Computed values

| Compound | Space group | System | Functional | Remark | Result | expt. |
|---|---|---|---|---|---|---|
| wurtzite boron monophosphide | - | - | DFT-PBE | - | bulk modulus 162 GPa | BP (zinc blende, F-43m): bulk modulus = 174 GPa (powder, 300 K, XRD in diamond anvil cell) |
| NiCd4Se5 | R3m | at 2 GPa | DFT-PBEsol | - | density of electronic states g(E) within roughly 0.2 eV on either side of the Fermi level 0.260 states/eV per atom; spin polarisation near the Fermi level 0.29 %; largest single-site spin moment (m_max) 0.580 μB | - |
| TeSe | P4/mmm | -2.25% uniaxial strain along [110], other dimensions held | PET-OMAD-S (machine-learned potential) | - | lowest optical-branch frequency at the BZ center (negative for an imaginary mode) 93.37 cm⁻¹ | - |
| hexagonal tungstia | P6/mmm | +3% shear strain between [11-20] and [1-100] | DFT-PBE | - | mean NN distance 1.916 Å; minimum first-shell distance around O 1.901 Å; longest O–neighbour distance in the first coordination sphere 1.941 Å | - |
| tetragonal germanium(IV) oxide | - | -2% biaxial strain in the (001) plane | DFT-PBE | - | atomic volume 9 Å^3/atom | unstrained GeO2 (P42/mnm): volume = 9.23 Å³/atom (diffraction) |
| In6SbAs5 | P3m1 | - | r²SCANh | doubtful: the run may have ended in a false, metastable or unconverged electronic or spin state | calculated minimum vertical band gap 0.287 eV | - |
| CsAsTe2 | P4/mbm | - | DFT (LDA) | - | density of electronic states g(E) within roughly 0.2 eV on either side of the Fermi level 0.707 states/eV per atom | - |
| Al6NiCoRu4 | Cmmm | +2% biaxial strain in the (001) plane | DFT-PBEsol | - | longest Ni–neighbour distance in the first coordination sphere 2.940 Å; out-of-plane strain normal to (001) -1.790 % | - |
| BaZnGeSb2 | P-6m2 | - | DFT-PBEsol | - | formation energy -0.3 eV per atom | - |
| boron nitride (BN) | - | isolated sheet | DFT (LDA) | - | electron affinity (EA) 1.5 eV | - |
| NaTl-type InLi | - | - | RPBE | - | density of electronic states g(E) within roughly 0.2 eV on either side of the Fermi level 0.216 states/eV per atom; mean Fermi speed 6.514 10⁵ m/s | - |
| Cu2GaAlO4 | P-3m1 | -0.5% uniaxial strain along [11-20] | DFT (LDA) | - | strain energy Es 0.195 meV per atom; applied uniaxial stress (σ > 0 for tension) -1.239 GPa | - |
| Pb2HfTiO6 | I4/m | -0.75% biaxial strain in the (001) plane | PET-OMat-S (machine-learned potential) | - | strain energy Es 1.294 meV per atom; average in-plane stress (tensile positive) -2.097 GPa | - |
| HfZrSe4 | P21/m | -2% uniaxial strain along [100] | DFT-r2SCAN | - | length of lattice vector a 7.200 Å; lattice parameter b 3.977 Å; length of lattice vector c 10.05 Å; mass density 6.995 g/cm3; mean NN distance 2.681 Å; minimum first-shell distance around Se 2.641 Å | - |
| Sn4C3Ge | P3m1 | - | rev-vdW-DF2 | - | density of electronic states g(E) within roughly 0.2 eV on either side of the Fermi level 0.241 states/eV per atom | - |
| Au2RbK | Fm-3m | - | DFT-PBE | - | lowest optical-branch frequency at the BZ center (negative for an imaginary mode) 30.29 cm⁻¹ | - |
| LiInO | P4/mmm | - | SevenNet-0 (machine-learned potential) | - | polycrystalline shear modulus in the Voigt-Reuss-Hill approximation 28.73 GPa; E_Hill 74.56 GPa; C11 127.5 GPa; C12 33.17 GPa; C13 1.81 GPa; C33 233.6 GPa | - |
| KSe3I | R3m | - | DFT (LDA) | doubtful: it includes the strain energy of another functional's geometry | formation energy -0.3 eV per atom | - |
| fcc copper | - | - | DFT-PBEsol | - | bulk modulus 174 GPa | bulk modulus = 137 GPa (300 K) |
| ScAs2AlO6 | R3 | at 7.5 GPa | DFT-PBEsol | - | calculated Eg 3.8 eV | - |
| Sr2CdGeO5 | Pmm2 | - | PBEsol+D3(BJ) | - | density of electronic states g(E) within roughly 0.2 eV on either side of the Fermi level 0.137 states/eV per atom | - |
| CrTiN2 | P4/mmm | +2.4% biaxial strain in the (110) plane, other dimensions held | optB86b-vdW | - | total magnetic moment per atom 0.6 Bohr magnetons per atom | - |
| Sn3TiS3Se5 | P3m1 | +1% biaxial strain in the (0001) plane | DFT-PBEsol | - | calculated minimum vertical band gap 0.354 eV | - |
| Ti2VMoN2 | Imm2 | +2% uniaxial strain along [010] | DFT-PBEsol | - | density of electronic states g(E) within roughly 0.2 eV on either side of the Fermi level 0.706 states/eV per atom; strain energy Es 5.200 meV per atom; applied uniaxial stress (σ > 0 for tension) 7.277 GPa | - |